## InGaPSb in I212121
HSE06 results
theoretical widest gap near the Fermi level: 1.007 eV
theoretical gap between filled and empty levels: 1.007 eV

## antiperovskite Ba3SnO in Pm-3m
PBE0+SOC results
theoretical widest gap near the Fermi level: 0.674 eV
theoretical gap between filled and empty levels: 0.674 eV

## MgS in Pmmn, neutral S interstitial, 72-atom cell
HSE06 results
theoretical widest gap near the Fermi level: 3.674 eV
theoretical gap between filled and empty levels: 3.674 eV

## Mg2SiO4 in Cmc21, Cr substituting for Mg (4-fold site), 1 in 12
r2SCAN results
theoretical widest gap near the Fermi level: 2.382 eV
theoretical gap between filled and empty levels: 2.382 eV
measured: undoped Mg2SiO4 (forsterite, olivine, Pnma): band gap = 8.8 eV (approximate)

## cubic CdS in F4̄3m, Be substitutional on Cd (Be_{Cd}), 1 in 16
PBEsol results
theoretical widest gap near the Fermi level: 1.145 eV
theoretical gap between filled and empty levels: 1.145 eV
measured: undoped CdS (sphalerite, F-43m): band gap = 2.42 eV (298 K)

## rhombohedral Cd₇ZnSeTe₇ in R3m
HSEsol results
theoretical widest gap near the Fermi level: 1.114 eV
theoretical gap between filled and empty levels: 1.114 eV

## alpha-Ga₂O₃ in R3̄c, Ti substitutional on Ga (Ti_{Ga}), 1 in 16
r2SCAN results
remark: doubtful: the run may have ended in a false, metastable or unconverged electronic or spin state
theoretical widest gap near the Fermi level: 3.700 eV
theoretical gap between filled and empty levels: 0.000 eV
measured: undoped Ga2O3 (α, corundum, R-3c): band gap = 5.1 eV

## monoclinic SiO₂ in Cc, Sb substitutional on Si (Sb_{Si}) (site 2 of 2), 1 in 12
N12 results
theoretical widest gap near the Fermi level: 3.662 eV
theoretical gap between filled and empty levels: 0.656 eV
measured: undoped SiO2 (α-quartz, P3121): band gap = 8.9 eV

## rhombohedral Ag₃CuO₂ in R3̄m
HSE06 results
theoretical widest gap near the Fermi level: 1.300 eV
theoretical gap between filled and empty levels: 1.300 eV

## orthorhombic CaGe₂O₅ in Pbam, Cd substitutional on Ca (Cd_{Ca}), 1 in 4
EV93 results
theoretical widest gap near the Fermi level: 3.236 eV
theoretical gap between filled and empty levels: 3.236 eV

## monoclinic SO₃ in P2₁/c, Sb substitutional on S (Sb_{S}), 1 in 8
HSE06+D3(BJ) results
remark: doubtful
theoretical widest gap near the Fermi level: 2.195 eV

## monoclinic InAl₂P₂Sb in Cm, N substitutional on P (N_{P}) (next to 3 Al and 1 In), 1 in 12
r²SCAN+D4 results
theoretical widest gap near the Fermi level: 0.760 eV
theoretical gap between filled and empty levels: 0.760 eV

## In5P2AsSb2 in Cm, neutral H interstitial, 30-atom cell
HSE06 results
theoretical widest gap near the Fermi level: 0.201 eV
theoretical gap between filled and empty levels: 0.000 eV

## orthorhombic CdZnSSe in Pmm2, Li substitutional on Zn (Li_{Zn}) (site 2 of 3), 1 in 6
WC results
theoretical widest gap near the Fermi level: 1.188 eV
theoretical gap between filled and empty levels: 0.000 eV
measured: Cd0.5Zn0.5S0.5Se0.5 (wurtzite, P63mc): band gap = 2.45 eV (film, 300 K, optical transmission)

## monoclinic SnPtO₄ in P2/m, neutral O vacancy (V_{O}) (next to 2 Pt and 1 Sn), 24-atom cell
HSE06 results
theoretical widest gap near the Fermi level: 1.514 eV
theoretical gap between filled and empty levels: 1.514 eV

## cubic Li₃NbO₄ in I4̄3m
LDA+U results
theoretical widest gap near the Fermi level: 3.903 eV
theoretical gap between filled and empty levels: 3.903 eV

## Ba2MgO3 in C2/c, As substituting for O (site 1 of 4), 1 in 12
PBEsol results
theoretical widest gap near the Fermi level: 1.337 eV
theoretical gap between filled and empty levels: 0.000 eV

## trigonal GeSi₁₁ in P31m, neutral antisite Ge on the Si sublattice (Ge_{Si}) (site 2 of 5), 36-atom cell
SOGGA11-X results
theoretical widest gap near the Fermi level: 2.591 eV
theoretical gap between filled and empty levels: 2.591 eV

## trigonal MgI₂ in P3m1, Se substitutional on I (Se_{I}) (site 3 of 6), 1 in 24
SCAN+rVV10 results
theoretical widest gap near the Fermi level: 2.998 eV
theoretical gap between filled and empty levels: 0.609 eV

## monoclinic In₂Ga₂AlN₅ in Cm
EV93 results
theoretical widest gap near the Fermi level: 1.099 eV
theoretical gap between filled and empty levels: 1.099 eV

## wurtzite CdTe
B1WC results
theoretical widest gap near the Fermi level: 1.721 eV
theoretical gap between filled and empty levels: 1.721 eV
measured: CdTe (P63mc): band gap = 1.47 eV (film, UV-Vis absorption)

## wolframite-type MgWO4 in P2/c, Cu substituting for Mg, 12.5% Cu
HSE06 results
theoretical widest gap near the Fermi level: 3.418 eV
theoretical gap between filled and empty levels: 3.418 eV
net spin moment of the cell: 1 μB
largest spin moment on one atom: 0.807 μB
measured: MgWO4 (P2/c): optical gap = 4.17 eV (at an unstated temperature, by ultraviolet–visible spectroscopy, on a sample made by solid-state reaction)

## rhombohedral GeSb₂Te₄ in R3m, Mn substitutional on Sb (Mn_{Sb}) (site 2 of 2), 1 in 8
HSE06 results
remark: doubtful: the moment doesn't fit the electron count, so bands are partly filled on this k-mesh
theoretical widest gap near the Fermi level: 0.452 eV
theoretical gap between filled and empty levels: 0.000 eV
net spin moment of the cell: 4.5 μB
largest spin moment on one atom: 4.453 μB

## rhombohedral Si₇C₄Ge₃ in R3, neutral Si vacancy (V_{Si}) (next to 3 C), 42-atom cell
RS-DDH results
theoretical widest gap near the Fermi level: 0.719 eV
theoretical gap between filled and empty levels: 0.719 eV